1. WS₃ (Pm3̄m): GFN1-xTB (tight binding) volume 25.4 Å³/atom
2. GaSnC₂ (R3̄m), at 7.5 GPa: GGA-PBE volume 11.7 Å³/atom
3. In₂PO₅ (P1̄), -1.5% biaxial strain in the (001) plane: MACE-MPA-0+D3(BJ) (machine-learned potential) volume 12.6 Å³/atom; vs experiment: unstrained In2PO5 (P-1): volume = 12.28 Å³/atom (diffraction)
4. InGa5AlSb7 (R3m), +2.4% biaxial strain in the (10-10) plane: GGA-PBE volume 32.0 Å³/atom
5. TiCoNi2Al2 (Amm2), +0.8% uniaxial strain along [010]: EAM (force field) (remark: doubtful: it relaxed to a cell whose proportions differ from the given one's by over 8%) volume 13.7 Å³/atom
6. cuprite Cu₂O, +0.75% uniaxial strain along [001]: LDA+U volume 12.3 Å³/atom; vs experiment: unstrained Cu2O (Pn-3m): volume = 12.96 Å³/atom (diffraction)
7. BaNiSnTe₄ (I4̄), +0.75% biaxial strain in the (001) plane: GGA-PBE volume 32.5 Å³/atom
8. 15R-SiC, +1.2% biaxial strain in the (0001) plane: PET-OMAD-S+D3(BJ) (machine-learned potential) volume 10.4 Å³/atom; vs experiment: unstrained SiC (P3m1): volume = 10.35 Å³/atom (diffraction)
9. YZn2 (Fd-3m): rev-vdW-DF2 volume 18.8 Å³/atom
10. Zr₃Si₅C₈ (P4̄), +0.5% biaxial strain in the (100) plane: MS2 volume 12.4 Å³/atom
11. CaMg₃H₈ (Immm), at 3 GPa: GGA-PBEsol volume 10.6 Å³/atom
12. LaPd2As2 (I4/mmm), +1% biaxial strain in the (001) plane: DFT-LDA volume 18.7 Å³/atom
13. ordered Ge₀.₂₅Si₀.₇₅O₂ (P321): GGA-PBEsol volume 16.3 Å³/atom
14. orthorhombic Ag2SO4 (Fddd): r²SCAN volume 13.7 Å³/atom; vs experiment: volume = 13.40 Å³/atom (diffraction)
15. ZrTi₂VSi₄ (Pmm2): r²SCAN volume 15.4 Å³/atom
16. Ni3Sn4 (C2/m), +1% uniaxial strain along [010]: PET-MAD-S 1.6 (machine-learned potential) volume 17.8 Å³/atom; vs experiment: unstrained Ni3Sn4 (C2/m): volume = 17.86 Å³/atom (diffraction)